Simulation summary

With LDA, we obtain for Ba3Hf2O7 (I4/mmm) a calculated lowest direct bandgap of 3.570 eV.

Calculations on CuRh2Hf (Fm-3m, No. 225) with PBEsol+DMFT yield a maximum PM-phase persistent d-shell moment of 0.068 Bohr magnetons, a maximum instantaneous local moment of a d shell of 1.169 Bohr magnetons and a quasiparticle mass enhancement factor m*/mb of 1.078.

With r2SCAN, we obtain for Pb3Pt2Se2Te3 (R3m, No. 160) (remark: without LO-TO splitting) a highest optical phonon frequency at Γ of 151 cm⁻¹.

With r2SCAN, we obtain for LiNbO3-type TiMgO3 a cell volume per atom of 10.2 Å3/atom. Measurements on TiMgO3 (R-3) find a volume of 10.26 Å³/atom (diffraction).

With r2SCAN, we obtain for Ga2BaTe4 (P4/nbm, No. 125) a cell volume per atom of 35.8 Å3/atom.

With r2SCAN, we obtain for ordered MgSe0.5Te0.5 (P3m1, No. 156) (at 1.5 GPa) (remark: without LO-TO splitting) a highest optical phonon frequency at Γ of 308 cm⁻¹.

Calculations on In3Ru (P42/mnm, No. 136) (-2.4% biaxial strain in the (110) plane) with r2SCAN yield a lowest ω_opt(Γ) (< 0 if imaginary) of 51.34 cm⁻¹, an orientation-averaged phonon thermal conductivity at 300 K of 4.181 W/(m·K), a basal-plane (⊥ c) lattice thermal conductivity at T = 300 K of 4.431 W/(m·K), a lattice thermal conductivity κL along c at 300 K of 3.680 W/(m·K) and an average κL at 300 K (isotopically pure) of 4.197 W/(m·K). Experimentally, unstrained In3Ru (P42/mnm) has a thermal conductivity of 2 W/(m K) (polycrystal, 290 K, steady state). Experimentally, unstrained In3Ru (P42/mnm) has a thermal conductivity of 5.5 W/(m K) (300 K, less the electrons' part, lattice part).

With SevenNet-l3i5 (machine-learned potential), we obtain for Heusler GaMnRu2 (Fm-3m, No. 225) (remark: not the ground state) a cell volume per atom of 13.5 Å3/atom.

With HSE06+D3, we obtain for LaFBr2 (P63/mmc, No. 194) (+0.75% uniaxial strain along [11-20]) an E_strain of 0.321 meV/atom and a uniaxial stress (+ tensile, − compressive) of 0.561 GPa.

With HSE06, we obtain for Zr2S (P63/mmc) (+0.75% uniaxial strain along [0001]) a cell volume per atom of 20.2 Å3/atom.

With r2SCAN, we obtain for orthorhombic ZnSiN2 a formation energy from the elements of -0.97 eV per atom.

With LDA, we obtain for B2 CoSi a total magnetic moment per atom of 0.09 μB/atom.

Calculations on hexagonal MoTe2 (-1% uniaxial strain along [0001]) with TASK yield a calculated lowest direct bandgap of 1.121 eV. In experiments on MoTe2 (P63/mmc), the smallest direct gap is 1.06 eV (roughly, as the A exciton's energy, at an unstated temperature, by spectroscopic ellipsometry, on exfoliated multilayer flakes).

Calculations on TaSe2 (R-3m, No. 166) (-2.25% uniaxial strain along [11-20], other dimensions held) with rev-vdW-DF2 yield a calculated Eg of 0.00 eV. When unstrained TaSe2 (2H, P63/mmc) is measured, the band gap is 0 eV (a metal, no gap).

With r2SCAN, we obtain for ordered AlP0.4As0.2Sb0.4 (R3m, No. 160) (-3% biaxial strain in the (0001) plane) a cell volume per atom of 23.3 Å3/atom.

With PET-OMat-S (machine-learned potential), we obtain for Ti2RuSi2 (Immm) (+0.8% biaxial strain in the (001) plane) a cell volume per atom of 15.0 Å3/atom.

With HSE06, we obtain for IrNaTe2 (P63/mmc, No. 194) (-0.75% biaxial strain in the (0001) plane) (remark: without LO-TO splitting) a highest optical phonon frequency at Γ of 195 cm⁻¹.

Calculations on V6Pd2CuAu (Amm2) with PBEsol (remark: doubtful: it relaxed to a cell whose proportions differ from the given one's by over 8%) yield a longitudinal acoustic velocity (polycrystalline average) of 5.321 km/s, a transverse sound velocity vt of the polycrystalline aggregate of 2.383 km/s and a Debye temperature from elastic wave velocities of 335.7 K.

Calculations on Ni2CoFe (P4/mmm, No. 123) (+2% biaxial strain in the (001) plane, other dimensions held) with r2SCAN yield a calculated Eg of 0.00 eV.

With PET-MAD-S 1.6 (machine-learned potential), we obtain for Mg7Ga (Fm-3m) a formation energy from the elements of -0.02 eV per atom.

Calculations on Mo2WHfTe8 (C2, No. 5) with SCAN+rVV10 yield a formation energy from the elements of -0.25 eV per atom.

With vdW-DF-cx, we obtain for ordered Sc0.25In0.5Al0.25N (R-3m, No. 166) a lowest ω_opt(Γ) (< 0 if imaginary) of 96.46 cm⁻¹.

With PBEsol, we obtain for Zr4N3 (Cmmm, No. 65) a calculated Eg of 0.00 eV.

Calculations on SnNaAs (P3m1, No. 156) with r2SCAN yield a calculated Eg of 0.64 eV. In experiments on SnNaAs (P63mc), the band gap is 0.65 eV (powder, diffuse reflectance).

With PBEsol, we obtain for Si2ClF5 (I4mm, No. 107) (remark: without LO-TO splitting) a highest optical phonon frequency at Γ of 911 cm⁻¹.

Calculations on BaSe3 (Cmcm) with PBE0 yield a calculated lowest direct bandgap of 1.754 eV. In experiments on BaSe3 (P-421m), the smallest direct gap is 1.7 eV (powder, optical absorption edge).

Calculations on ordered Na0.5Li0.5SnCl3 (R3, No. 146) with HSE06 yield a calculated lowest direct bandgap of 4.721 eV, a hole conductivity effective mass (directional harmonic mean) of 2.663 m_0, a Hill-averaged shear modulus GH of 4.24 GPa, a Hill Young's modulus EH of 10.88 GPa, an elastic stiffness constant C11 of 18.08 GPa and an elastic stiffness constant C12 of 9.58 GPa.

With LDA, we obtain for Pb2Mn2Y (I4/mmm, No. 139) (remark: not the ground state) a DOS within ~0.2 eV of EF of 0.609 states/eV per atom, a spin polarization near EF of -28.51 % and a largest atomic spin magnetic moment of 2.304 Bohr magnetons.

Calculations on InAuNi2 (P4/mmm, No. 123) with PBEsol yield an in-plane ρ0 × λ (⊥ c) of 24.95 10⁻¹⁶ Ω m², a product of resistivity and electron mean free path along the c direction of 16.52 10⁻¹⁶ Ω m², a Poisson's ratio (Voigt–Reuss–Hill average) of 0.324, a longitudinal acoustic velocity (polycrystalline average) of 4.559 km/s, a transverse sound velocity vt of the polycrystalline aggregate of 2.328 km/s and a Debye temperature from elastic wave velocities of 321.1 K.

Calculations on LiH2I (Pmmn, No. 59) with r²SCAN+D3(BJ) (remark: doubtful) yield a hole conductivity effective mass (directional harmonic mean) of 0.761 m_0.

Calculations on ScSi2TaO8 (I-4, No. 82) with r2SCAN yield a formation energy from the elements of -3.15 eV per atom.

With r2SCAN, we obtain for PbSrCl4 (P4/mmm, No. 123) (remark: doubtful: two programs disagree under PBEsol) a birefringence (ne − no) of -0.032.